Calculated properties

With DFT (PBE), we obtain for a (11-20)-oriented surface of VNb3C2 (No. 156) (d_slab = 9.3 Å) a surface formation energy of 2.91 J/m2.

With revPBE, we obtain for Hf8Al3Ge (P422) a density of states within about 0.4 eV of the Fermi energy of 0.807 states/eV per atom.

Calculations on PtRu3O8 (No. 65) with DFT (PBEsol) yield a G_VRH of 98.44 GPa, an aggregate Young's modulus Y (VRH) of 264.2 GPa and a Poisson's ratio νH in the Hill approximation of 0.342.

With DFT (LDA), we obtain for zinc-blende InP (F-43m) a hole effective mass mh* harmonically averaged over directions of 0.101 m_0, a G_VRH of 33.97 GPa, an aggregate Young's modulus Y (VRH) of 87.87 GPa, a second-order elastic constant C11 of 100.5 GPa, a second-order elastic constant C12 of 56.15 GPa and a second-order elastic constant C44 of 45.19 GPa. In experiments on it, the hole mass is 0.6 m_e (298 K, density-of-states), the shear modulus is 33 GPa, the Young's modulus is 86 GPa, the C11 is 102.2 GPa (single crystal, 298 K), the C12 is 56.1 GPa (298 K) and the C44 is 45.6 GPa.